Computed values

At the hybrid DFT (HSE06) level, a (100)-oriented surface of BiAg2BaAs (space group P4/nmm, No. 129) (slab thickness = 9.4 Å) shows a density of states within about 0.2 eV of the Fermi level of 0.259 states/eV per atom.
At the hybrid DFT (HSE06) level, Zn4CaSi3 (space group P4/mmm, No. 123) shows a formation energy of -0.13 eV per atom.
At the hybrid DFT (HSE06) level, a neutral Ge vacancy in SrRhIrGe2 (space group I-4m2) (25-atom cell) shows a density of states within about 0.4 eV of the Fermi level of 0.308 states/eV per atom.
According to hybrid DFT (HSE06), a (110)-oriented film of PdBaTe (thickness t ≈ 11 Å (ordered-cell indices)) has a calculated smallest direct gap of 1.113 eV.
At the DFT (PBEsol) level, ordered Na0.75Li0.25S (space group C222, No. 21) shows a density of 1.625 g/cm³, a mean distance to the nearest neighbour of 2.414 Å, a lattice constant a of 6.983 Å, a lattice constant b of 8.294 Å, a lattice constant c of 7.202 Å and a mean distance from Li to its 4 nearest neighbours of 2.520 Å.
According to DFT-LDA, Co4UB (space group P6/mmm, No. 191) (remark: doubtful) has a density of states within about 0.4 eV of the Fermi level of 1.294 states/eV per atom, a spin polarisation near the Fermi level of -23.57 % and a largest spin moment on one atom of 0.808 μB.
According to SG4, As on the P site (As(P)) in LaH6P3O12 (space group P3, No. 143) (1-in-9 replacement) has a calculated widest gap near the Fermi level of 4.518 eV and a calculated gap between filled and empty levels of 4.518 eV.
According to PET-OMat-S (machine-learned potential), HfCuGe2 (space group P4/nmm) has a volume of 16.4 Å³ per atom.
According to hybrid DFT (HSE06), a (010)-oriented surface of Al3BNP3 (space group Cm, No. 8) (slab thickness = 8.7 Å) has a surface energy of 0.53 J/m².
According to DFT (r2SCAN), Ag2HPS4 (space group P1) has a lattice constant a of 5.564 Å, a lattice constant b of 5.621 Å and a lattice constant c of 6.293 Å.
At the PET-OMat-S (machine-learned potential) level, As substituting for Te (5-fold site) in CsRbTe3 (space group Cc) (1 in 18) shows a substitution energy of 0.63 eV.
According to r2SCAN+D4, ordered Na0.5Li0.5O (space group P6_3/mmc, No. 194) has an electron effective mass of 0.59 electron masses.
At the DFT (r2SCAN) level, NbCuK2S4 (space group Fddd, No. 70) shows a lattice constant a of 5.544 Å, a lattice constant b of 13.19 Å and a lattice constant c of 23.22 Å. In experiments on NbCuK2S4 (Fddd), a = 5.585, b = 13.132, c = 23.126 Å (diffraction, on the paper's own axes).
According to MACE-MPA-0 (machine-learned potential), Al2Ag3Cu3 (space group Pmm2, No. 25) has a volume of 14.9 Å³ per atom.
According to DFT (r2SCAN), a neutral Ni self-interstitial (Ni(i)) in nickel (space group R-3m, No. 166) (supercell of 27 atoms) has a density of states within about 0.4 eV of the Fermi level of 1.286 states/eV per atom, a spin polarisation near the Fermi level of -73.97 %, a net spin moment of the cell of 18.57 μB and a largest spin moment on one atom of 0.772 μB.
According to DFT-LDA, the (001) surface of Na4SnSe4 (space group P-421c) (10.9 Å film) has a surface energy of 0.45 J/m².